DFT results

We ran HSE12s on TiSnPtSe₆ (space group P3m1) (+2% axial strain in the [1-100] direction) (remark: doubtful) and found that its theoretical smallest direct gap is 0.577 eV.
When BaBiF₆ (space group R-3m) (under 8 GPa pressure) is calculated with DFT (r2SCAN), the volume is 14.6 Å³ per atom.
We ran optB86b-vdW on Pd₄Ag₂ZnGa (space group P4/mmm) (fixed Pd₄Ag₂ZnHg cell) and found that its theoretical band gap is 0.00 eV.
We ran PET-OMat-S+D3(BJ) (machine-learned potential) on AgCdPS₄ (space group I-4) and found that its formation energy is -0.39 eV per atom.
When Rb2SnSe2O8 (space group R-3m) is calculated with hybrid DFT (HSE06), the theoretical smallest direct gap is 4.877 eV, the shear modulus (Hill average) is 17.34 GPa, the Young's modulus (Hill average) is 45.01 GPa, the elastic constant C11 is 63.06 GPa, the elastic constant C12 is 29.88 GPa and the elastic constant C13 is 20.99 GPa.
We ran DFT (r2SCAN) on Y5Mo2O12 (space group C2/m) and found that its volume is 13.2 Å³ per atom. As measured, Y5Mo2O12 (C2/m) has a volume of 13.10 Å³/atom (diffraction).
We ran SevenNet-l3i5 (machine-learned potential) on Ti₂Ni₂Au (space group P4/mbm) and found that its formation energy is -0.51 eV per atom.
We ran DFT (PBEsol) on PrNi₅ (space group P6/mmm) (under biaxial strain of +0.8% in the (0001) plane) and found that its mean in-plane stress, positive in tension is 0.002 GPa.
We ran BEEF-vdW on Ni₂Au₃CuSn₆ (space group P-31c) (under 12 GPa pressure) and found that its density of states within about 0.4 eV of the Fermi level is 0.346 states/eV per atom.
We ran DFT (PBEsol) on Au₆In₂Sb (space group C2/m) and found that its density is 14.79 g/cm³, its mean distance to the nearest neighbour is 2.803 Å, its lattice constant a is 4.954 Å, its lattice constant b is 15.75 Å, its lattice constant c is 4.953 Å and its β of the conventional cell is 117.0 °.
We ran SevenNet-l3i5 (machine-learned potential) on Ba₂FeZnN (space group P4/mmm) (remark: not the ground state) and found that its formation energy is -0.25 eV per atom.
We ran DFT (PBEsol) on Mn₂CoPb (space group F-43m) and found that its density of states within about 0.2 eV of the Fermi level is 1.326 states/eV per atom, its mean Fermi velocity is 2.109 10⁵ m/s, its spin polarisation near the Fermi level is -52.90 %, its elastic constant C11 is 89.76 GPa, its elastic constant C12 is 101.2 GPa and its elastic constant C44 is 51.53 GPa.
When HfMn₃Li₈ (space group P3m1) is calculated with DFT (PBEsol) (remark: not the ground state), the density of states within about 0.4 eV of the Fermi level is 0.955 states/eV per atom, the spin polarisation near the Fermi level is -50.89 % and the largest spin moment on one atom is 3.811 μB.
We ran MS-B86bl on Mn₂Pd₄SiGe (space group Amm2) (ISPIN = 1) (remark: doubtful: it includes the strain energy of another functional's geometry) and found that its energy relative to the ferromagnetic start is 1666 meV per Mn atom.
When V₄ZrS₁₀ (space group P-3m1) ((0001) plane strained biaxially by -3%, remaining dimensions unchanged) is calculated with r²SCAN+rVV10, the mean distance to the nearest neighbour is 2.382 Å, the shortest distance from S to its first shell of neighbours is 2.354 Å and the longest distance from S to its first shell of neighbours is 2.490 Å.
We ran DFT (r2SCAN) on Ru₂AgCu₄ (space group R3m) and found that its formation energy is 0.26 eV per atom.